crystal & symmetry & case & theory & cell volume per atom [Å³/atom] & experimental value \\
\hline
Sn$_{15}$HgS$_{16}$ & #36 & - & r2SCAN+rVV10 & 24.7 & - \\
Ba6Y6RhPd24Zn8 & Pm-3m & - & DFT-r2SCAN & 20.1 & - \\
Mg$_{4}$CuO$_{5}$ & #1 & - & r2SCAN+U & 9.3 & - \\
Nb$_{2}$Ta$_{15}$Hf$_{2}$Bi$_{5}$O$_{54}$ & #1 & - & r2SCANh & 12.9 & - \\
Re$_{2}$MoAs$_{7}$ & #139 & ISPIN = 1 & r2SCAN+rVV10 & 16.9 & - \\
Mo$_{2}$U$_{2}$C$_{3}$ & #12 & - & DFT-r2SCAN & 14.4 & - \\
Rb2Sr2Ca5 & P-3m1 & - & r2SCAN+rVV10 & 52.5 & - \\
ZrBeI$_{6}$ & #8 & - & DFT-r2SCAN & 41.1 & - \\
c-In$_{2}$O$_{3}$ & - & - & DFT-r2SCAN & 13.1 & volume = 12.94 Å³/atom (diffraction) \\
Zr36Cd15In3N19 & P-6m2 & - & DFT-r2SCAN & 17.4 & - \\
(NH4)3CsSn4Cl12 & P1 & - & r2SCAN+rVV10 & 20.4 & - \\
TaZrSi$_{2}$PS & #129 & - & DFT-r2SCAN & 16.1 & - \\
Ti$_{2}$BaO$_{5}$ & #5 & - & DFT-HSE06 & 12.7 & volume = 12.70 Å³/atom (293 K, diffraction) \\
CrMnBaCsN$_{4}$ & #57 & - & DFT-r2SCAN & 17.6 & - \\
GaAlS3 & P31c & - & r2SCAN+rVV10 & 20.2 & - \\
Re$_{2}$B & #140 & - & DFT-r2SCAN & 11.5 & - \\
ordered Mg$_{0.5}$Cd$_{0.5}$S & #115 & - & HSEsol & 23.4 & - \\
Ga$_{2}$Ti$_{3}$N$_{2}$ & #164 & - & DFT-r2SCAN & 12.3 & - \\
Ag$_{2}$SiTe$_{3}$ & #36 & - & DFT-HSE06 & 30.6 & - \\
W2MoSn & P4/nmm & - & DFT-r2SCAN & 17.4 & - \\
Sc$_{24}$K$_{13}$S$_{40}$ & #156 & - & r2SCAN+rVV10 & 22.5 & - \\
Co3FeNb2O9 & P-3 & - & r2SCAN+rVV10 & 10.7 & - \\
TlRhO$_{4}$H$_{2}$ & #4 & - & r2SCAN+rVV10 & 9.6 & - \\
Nb$_{6}$Sb$_{3}$Te$_{11}$ & #160 & - & r2SCAN+rVV10 & 24.1 & - \\
D023-Ga$_{3}$Zr & #139 & - & DFT-r2SCAN & 17.0 & - \\
Bi$_{8}$Mn$_{9}$ & #187 & - & DFT-r2SCAN & 23.7 & - \\
Ta$_{8}$CsB$_{2}$Te$_{8}$ & #89 & - & DFT-r2SCAN & 27.2 & - \\
Sn$_{2}$Re$_{2}$Nb$_{3}$ & #139 & - & DFT-r2SCAN & 18.2 & - \\
VNb$_{2}$Ba$_{3}$O$_{9}$ & #164 & - & DFT-r2SCAN & 13.6 & - \\
Au$_{2}$Ni$_{3}$Ca$_{3}$ & #166 & - & DFT-r2SCAN & 18.9 & - \\
Sc$_{5}$Tl$_{3}$O$_{12}$ & #1 & - & DFT-r2SCAN & 13.0 & - \\
Ta2O5 & I41/amd & - & DFT-r2SCAN & 13.8 & Ta2O5 (Pmmm): volume = 12.73 Å³/atom (diffraction) \\